DFT results

Q: What does WC give for CuGa3P2Se2 (space group P-4m2, no. 115) (remark: without LO-TO splitting)?
A: The highest-frequency Γ mode without LO–TO splitting is 363 cm^-1.

Q: What does HSE06 give for Ba2O3Sr (space group Cmcm, no. 63)?
A: The calculated band-gap energy is 4.01 eV.

Task: estimate the r2SCAN-L result for SrCu2Sn2 (space group C2/m) (-1% uniaxial strain along [001]).
Answer: calculated band-gap energy 0.00 eV

Task: estimate the PBEsol result for AgIn2 (space group P4/mmm) (remark: doubtful).
Answer: Fermi velocity averaged over the Fermi surface 11.08 10⁵ m/s

Task: estimate the optB88-vdW result for Br4I2NaRb2Rh (space group C2/m, no. 12).
Answer: electron band mass 1.08 m_e

Q: What does PET-OMAD-S (machine-learned potential) give for CLu3Tl (space group Pm-3m, no. 221)?
A: The mean atomic volume is 21.1 Å³/atom.

Q: What does PET-OMat-S (machine-learned potential) give for Li2ScMnSe4 (space group P2/m)?
A: The mean atomic volume is 19.9 Å³/atom.

Task: estimate the PBEsol result for NbZn2 (space group P6/mmm).
Answer: mean atomic volume 15.0 Å³/atom
As measured, NbZn2 (P63/mmc) has a volume of 15.02 Å³/atom (diffraction).

Q: What does optB88-vdW give for LaRuZn (space group P-6m2) (remark: doubtful)?
A: The Fermi velocity averaged over the Fermi surface is 3.285 10⁵ m/s.

Task: estimate the MS-B86bl result for C3Mo2Ti2 (space group I4/mmm, no. 139) (remark: doubtful: it includes the strain energy of another functional's geometry).
Answer: ΔHf -0.38 eV/atom

Task: estimate the GW (G₀W₀@PBE) result for HgS2Zn (space group P3m1, no. 156).
Answer: calculated Eg^dir 1.089 eV

Task: estimate the TASK result for In4AlGaN6 (space group Pm) (+2% uniaxial strain along [100], other dimensions held).
Answer: calculated Eg^dir 0.972 eV